According to PBEsol, BeHg3TeS3 (space group Amm2) has a volume of 24.4 Å³ per atom.

At the r2SCAN level, V2SiN2S2 (space group P-6m2) shows a volume of 11.5 Å³ per atom.

At the PET-OMat-S (machine-learned potential) level, Ca2CuGe2 (space group C2/m) (+1% axial strain in the [100] direction) shows a volume of 21.7 Å³ per atom.

At the r2SCAN level, CaPt2Au4 (space group I4/mmm) shows a volume of 18.5 Å³ per atom.

At the r2SCAN+D3(BJ) level, Sb2AsS2 (space group C2/m) shows a volume of 24.4 Å³ per atom. In experiments on it, the volume is 24.04 Å³/atom (diffraction).

According to r2SCAN, CaIn2Sb (space group P4/mmm) (external pressure of 1.5 GPa) has a volume of 26.1 Å³ per atom.

At the r2SCAN level, KInBr3 (space group R-3) shows a volume of 36.3 Å³ per atom.

According to PBEsol, SnHgSeTe (space group I-4m2) has a volume of 26.7 Å³ per atom.